First-principles data

compound  symmetry  case  theory  calculated band gap [eV]  measured
InGaPAs  Pmm2  -1.2% uniaxial strain along [010]  GW (G0W0 from PBE)  0.70  -
ordered As₂S₁.₅Te₁.₅  R3m  -  r2SCAN+rVV10  0.32  -
Ga₅AlN₄P₂  P3m1  -  r2SCAN  0.00  -
tetragonal PbTiO3  P4mm  -  GW (G0W0 from PBE)  3.28  -
ordered W₀.₇₅Mo₀.₂₅Te₂  -  free-standing 2D crystal  r2SCAN  1.12  -
3R-AgAlO₂  -  -  GW (G0W0 from PBEsol)  1.80  band gap = 3.2 eV (3-layer polytype, powder, diffuse reflectance)
4H-Ge  -  +3% biaxial strain in the (0001) plane  B3LYP  0.00  -
Ba₂ZrTiO₆  P4/mmm  -  HSE06  3.65  Ba2ZrTiO6 (alloy, Pm-3m): band gap = 3.3 eV (diffuse reflectance)
BaSrHf₂O₆  P4/mmm  -  PBEsol  3.70  -
NaAsF₆  Fm-3m  -  rev-vdW-DF2  4.54  -
CuBiO₃  R-3c  -  PBEsol  0.00  -
B3 AlP  -  -0.8% biaxial strain in the (001) plane  GW (G0W0 from PBE)  2.28  unstrained AlP (F-43m): band gap = 2.45 eV (300 K, indirect absorption edge)
Hf₆CN₅  C2/m  +1.6% uniaxial strain along [100], other dimensions held  r2SCAN  0.00  -
argutite (GeO₂)  -  -1% biaxial strain in the (001) plane  HSE06@PBE  3.05  unstrained GeO2 (rutile, P42/mnm): band gap = 4.68 eV (10 K, optical absorption)
Mg₂CdZnO₄  P3m1  -  PBE  1.03  -
ThGa₂  I4₁/amd  -0.8% biaxial strain in the (001) plane  HSEsol  0.00  unstrained ThGa2 (Cc type, tetragonal, I41/amd): band gap = 0 eV (a metal, no gap)